Calculated properties

PBEsol gives Ni₂LaS₄ [I4₁/a, tetragonal] ((001)-layered antiferromagnetic order) a volume of 18 Å³ per atom. In the lab, unstrained GaN (P63mc) shows a volume of 11.52 Å³/atom (diffraction). CAM-B3LYP gives zinc-blende GaN [F-43m] (-1.6% uniaxial strain along [110]) a volume of 11 Å³ per atom. HSE06 gives PtSbS [P213] (at 4 GPa) a volume of 19 Å³ per atom. SevenNet-l3i5 (machine-learned potential) gives NiCd₂O₃ [P3̄m1, trigonal] a volume of 12 Å³ per atom. r2SCAN gives NiRu₃ [Imm2, orthorhombic] a volume of 13 Å³ per atom. HSE06+D3 gives Ga8TeSe4S3 [P3m1] (-1.6% biaxial strain in the (0001) plane) a volume of 24 Å³ per atom. PBEsol predicts that TiMnCoSn [F-43m] has a volume of 13 Å³ per atom. PET-OMAD-S (machine-learned potential) predicts that rock-salt lutetium bismuthide has a volume of 30 Å³ per atom. In experiments on AgSbS16F6 (C2/c) at ambient pressure, the volume is 21.92 Å³/atom (diffraction). PET-OMAD-S+D3(BJ) (machine-learned potential) predicts that AgSbS₁₆F₆ [C2/c, monoclinic] (1.5 GPa) has a volume of 18 Å³ per atom. r2SCAN predicts that SrSnSe2 [Cm] has a volume of 30 Å³ per atom. PBEsol predicts that LaTeO [Cmce, orthorhombic] (+1.5% (001) biaxial strain) has a volume of 23 Å³ per atom. Experimentally, unstrained SnTi2 (P63/mmc) has a volume of 17.81 Å³/atom (diffraction). r2SCAN gives SnTi₂ [P6₃/mmc, hexagonal] (uniaxial [112̄0] strain of +3%) a volume of 18 Å³ per atom. PBEsol predicts that BiAu₂AgBa₄ [R3m, rhombohedral] (R3m chemical order, 25% hetero-pairs) has a volume of 33 Å³ per atom. As measured, unstrained Hf3N4 (I-43d) has a volume of 10.75 Å³/atom (diffraction). HSE06 gives cubic Hf3N4 [I-43d] (+3% biaxial strain in the (110) plane) a volume of 11 Å³ per atom. Experiment gives unstrained Sr2NiWO6 (I4/m) a volume of 12.22 Å³/atom (diffraction). PBEsol gives double perovskite strontium nickel tungstate [I4/m, tetragonal] (uniaxial [001] strain of -2%) a volume of 12 Å³ per atom. Stillinger-Weber (force field) predicts that Cd6S2SeTe3 [P3m1] (-1% uniaxial strain along [0001]) has a volume of 30 Å³ per atom.